First-principles data

N12 run on AlB2-type TiB2 (P6/mmm) finished: average volume per atom = 8 Å³/atom; vs experimental value: volume 8.59 Å³/atom (diffraction)
MS-B86bl run on Ca2BN2Cl (R-3m, rhombohedral) finished: average volume per atom = 19 Å³/atom; vs experimental value: Ca2BN2Cl (Pnma): volume 16.94 Å³/atom (diffraction)
SCAN+rVV10 run on alpha-quartz silica finished: average volume per atom = 12 Å³/atom; vs experimental value: volume 12.55 Å³/atom (diffraction)
r2SCAN+D4 run on beta-magnesium silicide finished: average volume per atom = 21 Å³/atom; vs experimental value: volume 21.22 Å³/atom (diffraction)
HISS run on TiWCoCu (Pmmm, orthorhombic), +1% uniaxial strain along [001] finished: average volume per atom = 13 Å³/atom
r2SCAN meta-GGA run on Cu2CdGeTe4 (I-42m) finished: average volume per atom = 29 Å³/atom
DFT (PBEsol) run on pyrite-type Ir3Te8 (R-3, rhombohedral) finished: average volume per atom = 24 Å³/atom
MS0 run on In2Al4AsPSb4 (Cm) finished: average volume per atom = 29 Å³/atom